DFT results

Tl₂Ag₂HgZn₃As₄Se₁₂ (C2, #5) by HSE06 -> computed direct gap Eg^dir 1.95 eV
InAl₄As₅ (P2₁, #4) by HSE06 -> computed direct gap Eg^dir 2.29 eV
Rb₂MgGeTe₄ (C2/c, #15) by HSE06 -> computed direct gap Eg^dir 1.32 eV, bandgap calculated with spin–orbit coupling (SOC) 1.23 eV
K₂NiH₄ (I4/mmm, #139) by HSE06 -> computed direct gap Eg^dir 3.07 eV
Bi2FeTa3O12 (Pc) by r2SCAN+U -> computed direct gap Eg^dir 2.70 eV, bandgap calculated with spin–orbit coupling (SOC) 2.61 eV
CdGa₂SiN₄ (Pmn2₁, #31) by HSE06 -> computed direct gap Eg^dir 3.56 eV, bandgap calculated with spin–orbit coupling (SOC) 3.25 eV
β-arsenic telluride (R-3m, #166) by HSE06+D3 -> computed direct gap Eg^dir 0.28 eV, ρ_calc 6.83 g cm⁻³, signed distance to the hull of all other phases (positive above) 10 meV per atom; vs observed: As2Te3 (monoclinic, C2/m): band gap = 1.0 eV (0 K), density = 6.25 g/cm³
gamma-germanium telluride by HSE06 -> computed direct gap Eg^dir 0.60 eV, bandgap calculated with spin–orbit coupling (SOC) 0.51 eV; vs observed: GeTe (amorphous): optical gap = 0.7 eV (amorphous)
NaAlS₂ (Pbca, #61) by HSE06 -> computed direct gap Eg^dir 4.73 eV
Pd2TiO6 (C2/m) by HSE06 -> computed direct gap Eg^dir 2.08 eV
PbHfF₆ (Cmme, #67) by HSE06 -> computed direct gap Eg^dir 6.63 eV
MnSi₃P₅ (P1, #1) by HSE06 -> computed direct gap Eg^dir 1.87 eV
PtGeIr₂S₄ (Cc, #9) by HSE06 -> computed direct gap Eg^dir 0.90 eV
Ag₃PS₄ (silver thiophosphate) (C2, #5) by r2SCAN+rVV10 -> computed direct gap Eg^dir 2.00 eV; vs observed: Ag3PS4 (Pmn21): band gap = 2.43 eV (powder, diffuse reflectance)
Ba2WO5 (Pnma) by HSE06 -> computed direct gap Eg^dir 4.42 eV, ρ_calc 7.28 g cm⁻³, signed distance to the hull of all other phases (positive above) -21 meV per atom; vs observed: band gap = 3.9 eV (powder, UV-vis diffuse reflectance)
Ba4YBi2TaO12 (P2/m) by HSE06 -> computed direct gap Eg^dir 2.19 eV
Y₅Bi₂O₆F₉ (C2, #5) by HSE06 -> computed direct gap Eg^dir 4.95 eV
gamma-BiB3O6 (P21/c) by HSE06 -> computed direct gap Eg^dir 4.84 eV
KBeP3O9 (P212121) by HSE06 -> computed direct gap Eg^dir 7.65 eV
Ga₄SiAs₄ (P31m, #157) by r2SCAN -> computed direct gap Eg^dir 0.61 eV
Be₃TeS₂ (Cmc2₁, #36) by r2SCAN+rVV10 -> computed direct gap Eg^dir 3.31 eV
ZnGa₁₂As₂Te₁₃ (Cm, #8) by r2SCAN+rVV10 -> computed direct gap Eg^dir 0.77 eV
LiGe3N4 (Aea2) by HSE06 -> computed direct gap Eg^dir 3.94 eV
MgMo2N2S2 (P-3m1) by HSE06 -> computed direct gap Eg^dir 2.52 eV, bandgap calculated with spin–orbit coupling (SOC) 1.40 eV, ρ_calc 5.21 g cm⁻³, signed distance to the hull of all other phases (positive above) 63 meV per atom